{"compound": "Zr2BrCl5", "space_group": "Amm2", "method": "r2SCAN+rVV10", "volume [Å³/atom]": 27}
{"compound": "CaNiSn", "space_group": "P21/c", "method": "r2SCAN meta-GGA", "volume [Å³/atom]": 22}
{"compound": "manganotapiolite (manganese tantalate)", "method": "r2SCAN+U", "volume [Å³/atom]": 12, "experiment": "MnTa2O6 (Pbcn): volume = 11.71 Å³/atom (diffraction)"}
{"compound": "Sc5MgSb6", "space_group": "C2/m", "method": "r2SCAN+rVV10", "volume [Å³/atom]": 25}
{"compound": "Ca3Au2Si3", "space_group": "Cmcm", "method": "r2SCAN meta-GGA", "volume [Å³/atom]": 22}
{"compound": "PbPaBr6", "space_group": "R-3", "method": "r2SCAN+rVV10", "volume [Å³/atom]": 35}
{"compound": "Ni2ZrSi", "space_group": "Cmcm", "method": "r2SCAN meta-GGA", "volume [Å³/atom]": 14}
{"compound": "La6Bi3TeSe2", "space_group": "C2/m", "method": "r2SCAN+rVV10", "volume [Å³/atom]": 33}